Simulation summary

PBEsol+DMFT run on cubic Mg2RuH6 [Fm-3m, no. 225], under 12 GPa finished: largest paramagnetic-state d-shell local moment at long times = 0.051 Bohr magnetons, largest instantaneous d-shell magnetic moment = 1.182 Bohr magnetons
TASK run on monoclinic GeFBr [C2/m, no. 12] (remark: doubtful) finished: electron effective mass m* = 0.62 m0
PBEsol run on tetragonal Ba2Sr2SiGe [P-4m2, no. 115] (remark: doubtful: the gap is so narrow that the bands may be crossed or inverted) finished: calculated lowest direct band-gap energy E_dir = 0.020 eV
r2SCAN run on orthorhombic Ni3B2 [Imma, no. 74] finished: average DOS within approximately ±0.2 eV of the Fermi level = 0.314 states/eV per atom
PBEsol run on triclinic HfNb3In2 [P1, no. 1], (001) biaxial strain, ε = -2% finished: average DOS within approximately ±0.4 eV of the Fermi level = 0.752 states/eV per atom, total energy per atom referenced to zero strain = 10.95 meV per atom, mean biaxial stress (tension positive) = -4.835 GPa
r2SCAN run on cubic MnCo2Al [Pm-3m, no. 221] finished: heat of formation = -0.3 eV per atom [observed: MnCo2Al (alloy, Pm-3m): formation enthalpy -110.4 kJ/mol (298 K, high-temperature direct synthesis calorimetry)]
mBEEF run on tetragonal HfRu6Sn [P4/mmm, no. 123] finished: heat of formation = 0.0 eV per atom
PBEsol+DMFT run on tetragonal Mo5Ge3 [I4/mcm, no. 140] finished: largest paramagnetic-state d-shell local moment at long times = 0.102 Bohr magnetons, largest instantaneous d-shell magnetic moment = 1.768 Bohr magnetons, quasiparticle mass renormalisation = 1.126
r2SCAN run on orthorhombic TiRuAl [Amm2, no. 38] finished: longest center-to-vertex distance in the Ti coordination polyhedron = 3.134 Å
HSE06 run on Li2AgAsI6 [R-3], at 4 GPa finished: atomic volume = 28 A^3/atom
HSEsol run on V3WC4 [P4/mmm] (remark: doubtful) finished: polycrystalline shear modulus in the Voigt-Reuss-Hill approximation = 261.6 GPa, Hill-averaged Young's modulus = 636.7 GPa, elastic modulus C33 = 782.1 GPa, Hill-averaged Poisson ratio = 0.217, isotropic aggregate VP = 9.028 km/s, transverse acoustic velocity vT in polycrystalline form = 5.427 km/s
rVV10 run on orthorhombic C2N2Te3 [Pnma, no. 62] finished: lowest optical phonon frequency at Γ (imaginary shown as negative) = 23.77 cm-1